DFT results

LiScC (space group F-43m) / r2SCAN meta-GGA / volume 13 Å³ per atom
LiTiNO (space group Pmmn) / GGA-PBEsol / volume 9 Å³ per atom
Li2InGaSeTe3 (space group P1), at 6 GPa / r2SCAN meta-GGA / volume 22 Å³ per atom
CdMg4STe4 (space group Imm2) / HSE06 hybrid DFT / volume 32 Å³ per atom
KAgBiCl6 (space group C2) / r2SCAN+SOC / volume 31 Å³ per atom
CuAgBi (space group P6_3mc) / GGA-PBEsol / volume 21 Å³ per atom
SnCdSe2 (space group P6_3mc) / r2SCAN+rVV10 / volume 29 Å³ per atom
Ta2V (space group P4/nmm) / HSE06 hybrid DFT / volume 17 Å³ per atom
Rb3KS2 (space group P-4m2) / GGA-PBEsol / volume 37 Å³ per atom
NiO (space group R-3m) / DFT-LDA / volume 8 Å³ per atom [experimental value: NiO (Fm-3m): volume = 9.11 Å³/atom (diffraction)]
CdZn3STe3 (space group Amm2) / OFR2 / volume 27 Å³ per atom
Cu2AuIn (space group P4/mmm) / HISS / volume 16 Å³ per atom
gallium nitride (space group R3m), -0.8% biaxial strain parallel to (0001) / GGA-PBEsol / volume 11 Å³ per atom [experimental value: unstrained GaN (P63mc): volume = 11.52 Å³/atom (diffraction)]
AlGaAsSb (space group Cc) / GGA-PBEsol / volume 26 Å³ per atom
Ga3AlSb2PN (space group Pm) / r2SCAN meta-GGA / volume 21 Å³ per atom
RuAl2 (space group Fddd) / DFT-LDA / volume 13 Å³ per atom
Cu2Ga2TeSe3 (space group C2) / r2SCAN meta-GGA / volume 23 Å³ per atom
CoPdCu2N (space group P4/mmm) / GGA-PBEsol / volume 11 Å³ per atom
In6P2AsSb3 (space group P3m1) / GGA-PBEsol / volume 30 Å³ per atom
Mg2HgZnTe4 (space group Pmm2) / GGA-PBEsol / volume 32 Å³ per atom
Mg6Se5S (space group P-62m) / r2SCAN+D4 / volume 20 Å³ per atom
CsBrCl2 (space group P63/mmc) / PBEsol+D4 / volume 48 Å³ per atom
calcium orthostannate (space group Pbam) / HISS / volume 13 Å³ per atom [experimental value: volume = 13.02 Å³/atom (diffraction)]
Cd3In2GaP3Se3 (space group Cm), at 2 GPa / MACE-MPA-0+D3(BJ) (machine-learned potential) / volume 25 Å³ per atom